intermetallic IrCu8 in I4/mmm, uniaxial strain ∥ [110]: +1.5%; PET-MAD-S 1.6 (machine-learned potential); mean atomic volume 11.9 Å3/atom
CsNbO3 in R3m; LDA; mean atomic volume 14.3 Å3/atom [observed: CsNbO3 (P21/c): volume 18.67 Å³/atom (diffraction)]
AgI in Fm-3m; PET-OMAD-S (machine-learned potential); mean atomic volume 26.8 Å3/atom [observed: AgI (P6mm): volume 34.45 Å³/atom (diffraction)]
Zr3Au2In in P4/mmm; HSE03+SOC; mean atomic volume 20.2 Å3/atom
In2AlGaN3As in Pm; PET-OMAD-S (machine-learned potential); mean atomic volume 15.5 Å3/atom
MgHg4Se4Te in I-4m2; MACE-MPA-0 (machine-learned potential); mean atomic volume 31.4 Å3/atom
tetragonal FeSi2; MS2; mean atomic volume 12.3 Å3/atom [observed: volume 12.88 Å³/atom (diffraction)]
potassium silver rhodium fluoride (K2AgRhF6) in Fm-3m; r2SCAN+D3(BJ); mean atomic volume 15.7 Å3/atom